First-principles data

Crystal, Symmetry, Theory, Computed band gap [eV], experimental value
La3Cr2AmV2O12, P2, DFT-HSE06, 1.95, -
CdNa2STe, "P3m1, trigonal", DFT-HSE06, 2.27, -
Mn2VO4 (manganese vanadium oxide), "P1, triclinic", DFT-HSE06, 1.22, -
PtS2 (platinum sulfide), "Pbca, orthorhombic", DFT-HSE06, 1.91, "PtS2 (P-3m1): band gap = 0.7 eV (powder, quoted from Hulliger)"
KMgPu2Cl8 (potassium magnesium plutonium chloride), "P2/m, monoclinic", DFT-HSE06, 0.10, -
Sr3CrN4 (strontium chromium nitride), "Pbca, orthorhombic", DFT-HSE06, 2.56, -
LiAg2Br3 (lithium silver bromide), "Cc, monoclinic", DFT-HSE06, 3.22, -
SrRh2Sn2 intermetallic, "P4/nmm, tetragonal", DFT-HSE06, 0.00, -